When Ba₂HgO₄Sr in P2/m is calculated with DFT (PBEsol), the calculated bandgap energy is 1.3 eV.
We ran DFT (PBEsol) on Al4NP2Sb in P3m1 (on the lattice of Ga4NP2Sb) and found that its calculated bandgap energy is 0.0 eV.
When AsF₃Ge₃O₄ in P1 is calculated with GW (G0W0@HSE06), the calculated bandgap energy is 6.6 eV.
We ran B3LYP on Cd2Zn3S2Se3 in Imm2 and found that its calculated bandgap energy is 2.0 eV.
We ran WC on CuAu5In2 in Pmm2 and found that its calculated bandgap energy is 0.0 eV.
When CaWS4 in P2/c is calculated with r2SCAN0, the calculated bandgap energy is 1.9 eV.
When WZ InP is calculated with vdW-DF3-opt2, the calculated bandgap energy is 0.5 eV. As measured, InP (P63mc) has a band gap of 1.42 eV (nanostructure, 300 K, photoluminescence).
We ran LAK on AuF₆NiRb₂ in Fm3̄m and found that its calculated bandgap energy is 0.0 eV.
When Se₅Te₃Zn₈ in Cm is calculated with GW (G0W0@r2SCAN), the calculated bandgap energy is 2.0 eV.
We ran HSE06+D3 on GaS in R3̄m (uniaxial strain ∥ [112̄0]: +2.4%, transverse dimensions constant) and found that its calculated bandgap energy is 2.4 eV. Measurements on GaS (3-layer polytype, R-3m) find a band gap of 2.55 eV (film, room-temperature photoluminescence).
We ran rMS-RPBEl on C₃MoTaTi₂ in P1̄ and found that its calculated bandgap energy is 0.0 eV.
We ran DFT (PBEsol) on CrFe₃Se₄ in P4̄3m (remark: doubtful) and found that its calculated bandgap energy is 0.0 eV.